revPBE+D3(BJ) gives ordered GaP0.25Sb0.75 (P-43m) an average volume per atom of 26.1 A^3/atom.
PBEsol gives Pd4Se (P-421c) an electronic density of states near the Fermi level (within about 0.2 eV) of 0.461 states/eV per atom.
Measurements on unstrained SiO2 (P42/mnm) find an optical gap of 8.75 eV (single crystal, 290 K, optical absorption threshold). HSE06@PBE predicts that high quartz (SiO2) (-1.6% biaxial strain in the (0001) plane) has a computed direct band gap of 7.572 eV.
PBEsol predicts that LaScTa2O8 (Cm) (+2% uniaxial strain along [100], other dimensions held) has a computed direct band gap of 3.740 eV.
Experimentally, unstrained TiPbO3 (P4mm) has an electronic permittivity of 6.25 and a refractive index of 2.6977 (at 589 nm). PBE gives tetragonal TiPbO3 (P4mm) (+1.6% uniaxial strain along [001], other dimensions held) a minimum optical phonon frequency ω_min at the Γ point (imaginary modes negative) of 92.95 cm⁻¹, a direction-averaged optical dielectric constant of 6.040, a long-wavelength index of refraction (isotropic average) of 2.458 and an optical anisotropy Δn (ne − no) of -0.055.
HSE06 predicts that ordered Hf0.5Ti0.5O2 (I-4m2) has a computed direct band gap of 4.080 eV.
r2SCAN predicts that MnPO4 (Cmcm) has an electronic density of states near the Fermi level (within about 0.4 eV) of 0.075 states/eV per atom, a spin polarisation of the electronic states near the Fermi level of 100 % and a maximum local spin moment of 3.754 Bohr magnetons.
PBEsol predicts that a two-dimensional crystal of GeTe has an average nearest-neighbour interatomic distance of 2.698 angstrom, an out-of-plane distance between the outermost atoms of 3.034 angstrom, a length of lattice vector a of 4.168 angstrom, a lattice constant b of 4.233 angstrom and a ⟨dNN⟩ (Te site, 3-fold coordination) of 2.806 angstrom.